According to rVV10, C20H16Br2 [P-1] (at 3 GPa) has a volume of 8.9 A^3/atom. Experimentally, C20H16Br2 (P-1) at ambient pressure has a volume of 10.60 Å³/atom (133 K, diffraction).
According to DFT (PBEsol), the bismuth tungsten nitride BiWN$_3$ [R3c] has a volume of 12.8 A^3/atom.
At the DFT (PBEsol) level, Y4Sb3S [Pmm2] (+1.5% biaxial strain in the (100) plane) shows a volume of 28.0 A^3/atom.
According to HSE06 hybrid DFT, the palladium platinum silicide PdPtSi$_2$ [P4mm] has a volume of 14.2 A^3/atom.
At the MS-PBEl level, Ba$_4$SSe$_3$ [R-3m] shows a volume of 36.5 A^3/atom.
According to DFT (PBEsol), NaMnAsO4 [I-4] (spins parallel) has a volume of 15.6 A^3/atom. Experimentally, NaMnAsO4 (Pnma) has a volume of 12.76 Å³/atom (diffraction).
According to r2SCAN+D3(BJ), TaSn2Pt2Se10 [P-3m1] has a volume of 23.4 A^3/atom.
According to PET-OMat-S (machine-learned potential), the Ta-Co-Mo compound Ta$_5$Co$_4$Mo [P4/mmm] has a volume of 15.0 A^3/atom.
According to GFN1-xTB (tight binding), cooperite (PtS) (+0.75% equibiaxial strain in (001)) (remark: doubtful: it relaxed to a cell whose proportions differ from the given one's by over 8%) has a volume of 18.8 A^3/atom. Experiment gives unstrained PtS (P42/mmc) a volume of 18.36 Å³/atom (diffraction).
According to PET-OMAD-S (machine-learned potential), the tungsten gallium carbide W$_3$GaC$_2$ [P6$_3$/mmc] has a volume of 12.2 A^3/atom.
At the r2SCAN meta-GGA level, the Ag-Cu-Al compound Ag$_3$Cu$_3$Al [R3m] shows a volume of 14.6 A^3/atom.
According to CHGNet 0.3.0 (machine-learned potential), the Ir-Mn compound Ir$_4$Mn [C2/m] (at 8 GPa) has a volume of 13.6 A^3/atom.
According to BEEF-vdW, GaMg$_2$SbN$_4$ [Pm] has a volume of 13.4 A^3/atom.
According to PET-OMat-S (machine-learned potential), IrCo2PtSi4 [Pmmm] has a volume of 12.5 A^3/atom.
According to r2SCAN meta-GGA, Na2In2S3Te [C2] has a volume of 28.8 A^3/atom.
According to r2SCAN+D3(BJ), α-tetrathiafulvalene (C6H4S4) [P21/c] (+1% biaxial strain in the (001) plane) has a volume of 13.7 A^3/atom. Experimentally, unstrained C6H4S4 (P21/c) has a volume of 14.38 Å³/atom (290 K, diffraction).
At the rev-vdW-DF2 level, the tantalum titanium selenide TaTiSe$_4$ [P2/m] shows a volume of 21.7 A^3/atom.
At the GFN1-xTB (tight binding) level, W4S3Se5 [Pm] (+1.6% biaxial strain in the (001) plane) shows a volume of 18.5 A^3/atom.
According to DFT (PBEsol), Cu$_2$In$_2$Sr$_3$O$_5$Se$_2$ [I4/mmm] has a volume of 16.4 A^3/atom.
According to r2SCAN+D3(BJ), NOClF4 [I4cm] (at 1 GPa) has a volume of 13.2 A^3/atom.
At the DFT (PBEsol) level, TiHf$_3$C$_2$O$_2$ [P-3m1] shows a volume of 11.6 A^3/atom.
At the SevenNet-0 (machine-learned potential) level, the calcium cobalt gold silicide CaCoAuSi$_2$ [I-4m2] shows a volume of 17.0 A^3/atom.
At the r2SCAN meta-GGA level, chalcopyrite CdSiAs$_2$ [I-42d] (-1% [001] uniaxial strain) shows a volume of 23.9 A^3/atom.
At the DFT-LDA level, rock-salt ScN [Fm-3m] (+1.5% biaxial strain in the (110) plane) shows a volume of 11.1 A^3/atom. When unstrained ScN (Fm-3m) is measured, the volume is 10.94 Å³/atom (diffraction).
At the r2SCAN meta-GGA level, Au$_2$Pt$_4$Se$_3$S$_3$ [P3m1] shows a volume of 19.2 A^3/atom.
At the DFT (PBEsol) level, IrAl3 [P63/mmc] shows a volume of 15.3 A^3/atom.
At the OFR2 level, the uranium silicide USi$_3$ [Pm-3m] (+1.5% equibiaxial strain in (001)) shows a volume of 16.2 A^3/atom. In experiments on unstrained USi3 (Pm-3m), the volume is 16.36 Å³/atom (diffraction).
According to MACE-MPA-0 (machine-learned potential), ZnBa$_2$SeO$_6$ [Fm-3m] has a volume of 13.3 A^3/atom.
At the BEEF-vdW level, the Rh-Co-Ag compound RhCo$_3$Ag [R3m] shows a volume of 13.4 A^3/atom.
According to HSE06 hybrid DFT, the lead molybdenum fluoride PbMoF$_6$ [P312] (-1.5% [0001] uniaxial strain) has a volume of 17.7 A^3/atom.
According to PET-OMAD-S+D3(BJ) (machine-learned potential), C6H6N4O2 [P-1] (+3% biaxial strain in the (001) plane) has a volume of 9.1 A^3/atom. Experimentally, unstrained C6H6N4O2 (P-1) has a volume of 9.31 Å³/atom (153 K, diffraction).
At the DFT (PBEsol) level, the potassium barium iridium oxide K$_2$BaIrO$_4$ [I-4m2] shows a volume of 17.2 A^3/atom.